Computed values

Sc4Pt3Zn (P4/mmm) by DFT-LDA (remark: doubtful: it includes the strain energy of another functional's geometry) -> formation energy -1.03 eV/atom
InNi5 (P-62m, #189) by DFT (PBEsol) -> computed band gap 0.00 eV
Ta3Nb4Fe (P4/mmm, #123), spins alternating (110) planes by mBEEF -> net magnetic moment 0.00 μB/atom
AcInOTe2 (P4/nmm, #129) by DFT (PBEsol) (remark: without LO-TO splitting) -> highest zone-center phonon frequency 398 cm-1
Rh5Co (P4/mmm, #123), -3% uniaxial strain along [001], other dimensions held by r2SCAN meta-GGA -> net magnetic moment 0.00 μB/atom
FeSeO (P21/c, #14), +2.4% biaxial strain in the (100) plane by DFT (PBEsol) -> volume 12.1 Å³/atom
BaCu3O4 (Cmmm), +2.25% uniaxial strain along [001], other dimensions held by r2SCAN meta-GGA -> density of states within about 0.2 eV of the Fermi level 0.381 states/eV per atom, uniaxial stress, positive in tension 1.326 GPa
Fe3Si (Fm-3m) by rVV10 -> bulk modulus 211 GPa
D1a WNi4 by WC -> density of states within about 0.2 eV of the Fermi level 0.927 states/eV per atom
Ag2AlInS2Te2 (C2, #5) by DD-r2SCANH -> computed band gap 1.78 eV
NbV2C (Cmcm) by SCAN -> density of states within about 0.2 eV of the Fermi level 0.462 states/eV per atom
Ir3Si (Fm-3m) by r2SCAN+rVV10 -> volume 14.1 Å³/atom
Ce2Ni4InSi3 (P-4m2, #115) by DFT (PBEsol) -> density of states within about 0.2 eV of the Fermi level 1.046 states/eV per atom
Tl2PuCl6 (P-3m1) by HISS -> computed band gap 3.80 eV
HfZrS3 (C2/m, #12), +2.4% uniaxial strain along [100], other dimensions held by PET-MAD-S 1.6 (machine-learned potential) -> energy relative to the unstrained cell 5.429 meV/atom, uniaxial stress, positive in tension 3.530 GPa
Mo2S2SeTe, two-dimensional crystal, +0.8% biaxial strain in its plane by HSE06 hybrid DFT -> mean distance to the nearest neighbour 2.460 Å, height between the outermost atoms 3.486 Å, shortest distance from Te to its first shell of neighbours 2.691 Å, longest distance from Te to its first shell of neighbours 2.696 Å
Zr2CN (C2/m, #12) by DFT (PBEsol) -> volume 12.3 Å³/atom
La4Cd4SiGe3 (C2, #5) by r2SCAN meta-GGA -> lowest optical phonon at the zone centre (negative if imaginary) 31.46 cm⁻¹
Pt16ZrBi (C2/m, #12) by DFT-LDA -> density of states within about 0.4 eV of the Fermi level 0.922 states/eV per atom
hexagonal FeGe (P6/mmm) by BEEF-vdW -> computed band gap 0.00 eV; vs measured: band gap = 0 eV (hexagonal kagome (CoSn type), metallic, no gap)
C5H7Cl2N5 (Pnma, #62) by r2SCAN+D3(BJ) -> computed band gap 3.04 eV
Ca2Al2S2Se3 (P-3m1, #164) by r2SCAN+D3(BJ) -> density 3.277 g/cm³, mean distance to the nearest neighbour 2.445 Å, lattice constant a 3.957 Å, lattice constant c 16.26 Å, mean distance from the Ca site to its 6 nearest neighbours 2.825 Å
Pb5STe4 (R-3m), +2.25% biaxial strain in the (11-20) plane by DFT (PBEsol) -> hole mass (harmonic mean over directions) 0.119 m_e, energy relative to the unstrained cell 8.331 meV/atom, mean in-plane stress, positive in tension 1.815 GPa
Ga5As2Sb3 (I-4m2), +2.4% uniaxial strain along [110] by DFT (PBEsol) -> energy relative to the unstrained cell 2.943 meV/atom, uniaxial stress, positive in tension 1.605 GPa